{"formula": "cesium zirconium iodide (Cs₂ZrI₆)", "sg": "Fm3̄m", "xc": "DFT-r2SCAN", "computed minimum direct band gap [eV]": 2.120}
{"formula": "ordered Zn₀.₅Hg₀.₅S", "sg": "P4̄m2", "case": "-0.75% uniaxial deformation along [100]", "xc": "GW (G0W0@PBE)", "computed minimum direct band gap [eV]": 1.128}
{"formula": "KSrCO₃F", "sg": "P6̄m2", "measured": "optical gap 6.36 eV (single crystal, UV transmission cut-off wavelength)", "xc": "DFT-PBEsol", "computed minimum direct band gap [eV]": 4.330}
{"formula": "Bi₃SbSe₃Te₃", "sg": "Cm", "case": "+3% biaxial strain parallel to (001), zero out-of-plane strain", "xc": "DFT-PBEsol", "computed minimum direct band gap [eV]": 0.166}